First-principles data

[r2SCAN+D3(BJ)] orthorhombic SiS2: volume = 24.1 Å³ per atom [lab value: volume = 24.65 Å³/atom (diffraction)]
[MACE-MPA-0 (machine-learned potential)] Gd2SbO2 [I4/mmm, no. 139]: volume = 20.4 Å³ per atom
[r²SCAN] Ba4CuAuAs2 [P4/mmm, no. 123], m/n superlattice, m = 1, n = 1: volume = 31.4 Å³ per atom
[GGA-PBEsol] Mn2Fe4SnSi [P4/mmm, no. 123], m/n superlattice, m = 1, n = 1: volume = 11.6 Å³ per atom
[HSE] Mo2FeCoIr4 [Pmmm, no. 47], m/n superlattice, m = 2, n = 2: volume = 13.3 Å³ per atom
[r²SCAN] HfCoB3 [Cmcm]: volume = 9.1 Å³ per atom
[PET-OMat-S (machine-learned potential)] LaYN2 [P4/nmm, no. 129], m/n superlattice, m = 2, n = 2: volume = 16.9 Å³ per atom
[PET-MAD-S 1.6 (machine-learned potential)] BaAuGa [Pnma, no. 62]: volume = 25.8 Å³ per atom
[MACE-MPA-0 (machine-learned potential)] Co3Ni3Pt2 [Pmmm], 1 + 1 superlattice: volume = 12.3 Å³ per atom
[HSE] Pt3Rh3Mg4In2 [P4/mmm, no. 123], m/n superlattice, m = 1, n = 1: volume = 15.7 Å³ per atom
[GGA-PBEsol] BaS3 [Aea2, no. 41]: volume = 27.3 Å³ per atom [lab value: BaS3 (P21212): volume = 24.16 Å³/atom (diffraction)]
[HSE] Rb2K2AgAuP2 [Pm, no. 6], m/n superlattice, m = 2, n = 2: volume = 30.3 Å³ per atom
[MACE-MPA-0 (machine-learned potential)] Ta2Ni3 [P4/nmm]: volume = 13.8 Å³ per atom
[MACE-MPA-0 (machine-learned potential)] Co2PtPdCuSi [P-4m2, no. 115], m/n superlattice, m = 4, n = 4: volume = 14.6 Å³ per atom
[MACE-MPA-0 (machine-learned potential)] La2CoNi [P-3m1, no. 164], m/n superlattice, m = 3, n = 3: volume = 22.8 Å³ per atom
[r²SCAN] FePtCo2Mn4Pd4 [P1, no. 1], m/n superlattice, m = 4, n = 4 (remark: doubtful): volume = 14.2 Å³ per atom
[HSE12s] CaIrPtSiGe [Pmm2, no. 25], m/n superlattice, m = 1, n = 1: volume = 17.5 Å³ per atom
[GGA-PBEsol] Cr2Mn3In [P4/mmm, no. 123]: volume = 12.2 Å³ per atom
[GGA-PBEsol] Y2RuZnC [P4/mmm]: volume = 18.5 Å³ per atom
[GGA-PBEsol] CeGdNiZn3 [Pmm2], 1 + 1 superlattice: volume = 18.8 Å³ per atom
[GGA-PBEsol] Cr3Fe3N2 [P321, no. 150], m/n superlattice, m = 1, n = 1: volume = 9.7 Å³ per atom
[PET-MAD-S 1.6 (machine-learned potential)] Cd3S2Se [Cc, no. 9]: volume = 26.4 Å³ per atom
[GGA-PBEsol] OsRuN4 [Pmn21, no. 31], m/n superlattice, m = 2, n = 2: volume = 8.9 Å³ per atom
[HSE] Y4C2SeS [R3m, no. 160], m/n superlattice, m = 1, n = 1: volume = 19.5 Å³ per atom